Calculated properties

formula, symmetry, functional, cell volume per atom [A^3/atom], experiment
CrAlF5, Immm, r2SCAN+U+rVV10, 12, -
α-sodium manganese dioxide, C2/m, GGA-PBE, 11, volume 10.70 Å³/atom (diffraction)
Ta3Sc4N5, P-3m1, r2SCAN meta-GGA, 12, -
LiCuF2, R-3m, r2SCAN meta-GGA, 10, -